1. B20 ruthenium monosilicide: BLYP computed widest gap near the Fermi level 0.224 eV, computed gap between filled and empty levels 0.224 eV [measured: band gap 0.31 eV (activated resistivity)]
2. mullite-type Bi₂Al₄O₉: HSE06 computed widest gap near the Fermi level 4.195 eV, computed gap between filled and empty levels 4.195 eV
3. rhombohedral CsCrTe₂ (space group No. 160), neutral Cr-on-Te antisite defect (site 1 of 2), periodic cell with 28 atoms: MS-B86bl computed widest gap near the Fermi level 0.282 eV, computed gap between filled and empty levels 0.185 eV
4. rhombohedral ordered Hf₀.₇₅Ti₀.₂₅Se₂ (space group No. 166): sX-LDA computed widest gap near the Fermi level 0.396 eV, computed gap between filled and empty levels 0.396 eV
5. Mg2Cd4Se5Te (space group P1): r²SCAN computed widest gap near the Fermi level 1.379 eV, computed gap between filled and empty levels 1.379 eV
6. orthorhombic Rb₂AuBi (space group No. 63), Mg dopant on an Au site, doped with 12.5% magnesium: r²SCAN computed widest gap near the Fermi level 0.876 eV, computed gap between filled and empty levels 0.000 eV
7. ScAl2B3N6 (space group Cm), O substituting for N (site 3 of 6), 8.33% O: rev-vdW-DF2 computed widest gap near the Fermi level 1.349 eV, computed gap between filled and empty levels 0.060 eV
8. orthorhombic Ag₃TaSe₂Te₂ (space group No. 35): HSE06 computed widest gap near the Fermi level 1.961 eV, computed gap between filled and empty levels 1.961 eV
9. monoclinic Al₆P₃As₂Sb (space group No. 8): HSE06 computed widest gap near the Fermi level 1.449 eV, computed gap between filled and empty levels 1.449 eV
10. monoclinic AgMnBr₃ (space group No. 12), neutral vacant Ag site, periodic cell with 30 atoms: DD-r²SCANH computed widest gap near the Fermi level 3.887 eV, computed gap between filled and empty levels 0.000 eV, net spin moment of the cell 29 μB, largest spin moment on one atom 4.553 μB
11. orthorhombic scandium(III) sulfide (Sc₂S₃) (space group No. 70), Ni dopant on a Sc site (site 2 of 2), site fraction 1/16: B1WC (remark: doubtful) computed widest gap near the Fermi level 0.731 eV [measured: undoped Sc2S3 (Fddd): band gap 2.8 eV]
12. monoclinic SrAuSbTe₃ (space group No. 11): HSE06 computed widest gap near the Fermi level 0.905 eV, computed gap between filled and empty levels 0.905 eV
13. CaAl2O4 (space group P21/m), Zr substituting for Al (site 2 of 2), 1 in 8: r²SCAN computed widest gap near the Fermi level 4.491 eV, computed gap between filled and empty levels 0.417 eV
14. tetragonal rutile tin dioxide, Zr dopant on a Sn site, doped with 12.5% zirconium: PBE0+SOC computed widest gap near the Fermi level 4.103 eV, computed gap between filled and empty levels 4.103 eV [measured: undoped SnO2 (rutile, P42/mnm): band gap 3.62 eV (298 K)]
15. monoclinic germanium carbide (GeC) (space group No. 10): r²SCAN50 computed widest gap near the Fermi level 2.283 eV, computed gap between filled and empty levels 2.283 eV
16. cubic Ba₂RuInO₆ (space group No. 225), Sn dopant on an In site, site fraction 1/4: TM (remark: not the ground state) computed widest gap near the Fermi level 0.333 eV, computed gap between filled and empty levels 0.000 eV
17. monoclinic tellurium dioxide (TeO₂) (space group No. 15), Sc dopant on a Te site, site fraction 1/8: HSE06 computed widest gap near the Fermi level 3.537 eV, computed gap between filled and empty levels 0.000 eV [measured: undoped TeO2 (amorphous): optical gap 3.79 eV (bulk glass)]
18. tetragonal ordered GaP₀.₂As₀.₄Sb₀.₄ (space group No. 119), neutral P-on-As antisite defect, periodic cell with 30 atoms: HLE16 computed widest gap near the Fermi level 0.391 eV, computed gap between filled and empty levels 0.391 eV
19. Cd6SeTe5 (space group P1), neutral O interstitial, 24-atom cell: r²SCAN computed widest gap near the Fermi level 1.142 eV, computed gap between filled and empty levels 1.142 eV
20. monoclinic Ag₂Ga₂Se₃Po (space group No. 5), neutral vacant Se site (site 1 of 2), periodic cell with 32 atoms: r²SCAN computed widest gap near the Fermi level 0.470 eV, computed gap between filled and empty levels 0.470 eV
21. rhombohedral SnZrCl₆ (space group No. 148), neutral vacant Zr site, periodic cell with 32 atoms: HSE06 computed widest gap near the Fermi level 1.355 eV, computed gap between filled and empty levels 0.000 eV, largest spin moment on one atom 0.224 μB
22. rhombohedral Pb₆SnS₇ (space group No. 148), Se dopant on a S site (next to 5 Pb and 1 Sn), doped with 7.14% selenium: RS-DDH+SOC (remark: doubtful: the cells may differ in a second way, such as a distortion that only some of them made, so their differences needn't come from the stated change) computed widest gap near the Fermi level 0.505 eV, computed gap between filled and empty levels 0.505 eV
23. trigonal ScIn₄AlN₆ (space group No. 156), Ga dopant on an In site (site 3 of 4), site fraction 1/16: HISS computed widest gap near the Fermi level 2.470 eV, computed gap between filled and empty levels 2.470 eV
24. orthorhombic ordered Cd₀.₆Zn₀.₄S₀.₈Te₀.₂ (space group No. 44): vdW-DF2 computed widest gap near the Fermi level 0.417 eV, computed gap between filled and empty levels 0.417 eV
25. Sr2AlNbO6 (space group Fm-3m), Cr substituting for Nb, 1 in 4: r²SCAN+rVV10 (remark: doubtful: the run may have ended in a false, metastable or unconverged electronic or spin state) computed widest gap near the Fermi level 1.440 eV, computed gap between filled and empty levels 0.000 eV
26. tetragonal vanadyl molybdate (VMoO₅) (space group No. 85): HISS (remark: doubtful) computed widest gap near the Fermi level 3.655 eV [measured: optical gap 0.9 eV (direct allowed extrapolation, lower of two edges, photoacoustic spectroscopy)]
27. monoclinic ordered Mg₀.₂₅Zn₀.₇₅Se₀.₂₅Te₀.₇₅ (space group No. 8), neutral Te-on-Se antisite defect, periodic cell with 32 atoms: HSE06 computed widest gap near the Fermi level 2.121 eV, computed gap between filled and empty levels 2.121 eV
28. triclinic silica (SiO₂) (space group No. 1), Sn dopant on a Si site (site 1 of 4), site fraction 1/16: HSE06 computed widest gap near the Fermi level 6.273 eV, computed gap between filled and empty levels 6.273 eV [measured: undoped SiO2 (amorphous, fused silica): band gap 8.9 eV]
29. rhombohedral Sb₂Se₂Te (space group No. 160), I dopant on a Se site (6-fold site), site fraction 1/14: rMS-RPBEl computed widest gap near the Fermi level 0.495 eV, computed gap between filled and empty levels 0.000 eV
30. tetragonal MgAl₂Se₄ (space group No. 82), neutral vacant Al site (site 1 of 2), periodic cell with 35 atoms: DD-r²SCANH (remark: doubtful) computed widest gap near the Fermi level 1.469 eV
31. triclinic In₅AlPSb₅ (space group No. 1): HISS computed widest gap near the Fermi level 0.689 eV, computed gap between filled and empty levels 0.689 eV
32. trigonal Cs₂CoS₂F (space group No. 164): evGW0@r²SCAN computed widest gap near the Fermi level 1.952 eV, computed gap between filled and empty levels 1.952 eV